Computed values

r2SCAN meta-GGA run on Al₆O₁₂W [R3̄], external pressure of 4 GPa finished: cell length a = 8.558 Å, lattice parameter c = 8.001 Å, volumetric mass density = 5.278 g/cm^3, nearest-neighbor distance averaged over all atoms = 1.857 Å, shortest O–neighbor distance in the first coordination shell = 1.833 Å, d_max from O to its first coordination shell = 2.006 Å
DFT (PBEsol) run on NaO₂Tb [I4₁/amd], +1% isotropic strain within the (001) plane finished: calculated band gap = 0.19 eV
r²SCAN+rVV10 run on MnAg2AuS4 [I-42m], +1% biaxial strain in the (001) plane, other dimensions held finished: density of states within about 0.2 eV of the Fermi energy = 0.498 states/eV per atom, spin polarization around the Fermi energy = 48.50 %, maximum local spin moment = 3.086 Bohr magnetons, energy difference ΔE with respect to the unstrained lattice = 2.004 meV/atom, avg. in-plane stress (+ = tension) = 1.427 GPa
HSE12s+SOC run on Ga₃Ti₂Zn [R3̄m] finished: density of states within about 0.2 eV of the Fermi energy = 0.431 states/eV per atom
DFT (PBEsol) run on BeK₂O₂ [I4/mmm] finished: static dielectric constant = 6.7
DFT (PBEsol) run on Mo₂V₂W [R3̄m] finished: bulk elastic modulus = 257 GPa
MS2 run on LiPbRhZr [F4̄3m] finished: ΔE_f = -0.60 eV/atom
DFT (PBEsol) run on AuGeIn₂Sr [I4mm] finished: ΔE_f = -0.50 eV/atom
DFT (PBEsol) run on FLi₂O₂Sc [P3̄m1] finished: lowest optical phonon frequency at Γ (imaginary shown as negative) = 128.3 1/cm, one-third of the trace of the high-frequency dielectric tensor = 3.455, long-wavelength refractive index n_∞ averaged over polarisation directions = 1.859, optical anisotropy Δn (n_e − n_o) = -0.255
r2SCAN meta-GGA run on wolframite-type InO₄V [P2/c], -3% isotropic strain within the (001) plane finished: lowest optical phonon frequency at Γ (imaginary shown as negative) = 75.46 1/cm, one-third of the trace of the high-frequency dielectric tensor = 6.226, long-wavelength refractive index n_∞ averaged over polarisation directions = 2.495
DFT (PBEsol) run on fcc Ir [Fm-3m], -0.8% biaxial strain in the (111) plane finished: density of states within about 0.2 eV of the Fermi energy = 0.895 states/eV per atom, average electron speed at the Fermi level = 8.000 10⁵ m/s, polarization-averaged intraband plasma energy = 10.86 eV, intraband plasma frequency ω_p (E ∥ ab) = 10.84 eV, Drude plasma energy ħω_p along the c axis = 10.88 eV, bulk resistivity × MFP, directional mean = 3.665 10⁻¹⁶ Ω m² [expt.: Ir (Fm-3m): product of resistivity and mean free path 3.8 10⁻¹⁶ Ω m² (film, 295 K, by Fuchs' model, Fuchs-Sondheimer fit of resistivity against thickness)]
PET-OMat-S (machine-learned potential) run on As₃Ga₃InN [Pmm2] finished: Debye temperature derived from elastic moduli = 308.9 K
SevenNet-l3i5 (machine-learned potential) run on HfMgN₂ [R3̄m] finished: lowest optical phonon frequency at Γ (imaginary shown as negative) = 157.8 1/cm
MACE-MPA-0 (machine-learned potential) run on Sr2Pd [Fm-3m] (remark: without LO-TO splitting) finished: maximum zone-center phonon frequency (no LO-TO splitting) = 120 1/cm
DFT (PBEsol) run on BaGeAs [P-6m2] finished: calculated band gap = 0.00 eV
PBEsol+D3(BJ) run on MgIn2Se4 [P-42m] finished: calculated minimum direct energy gap = 1.070 eV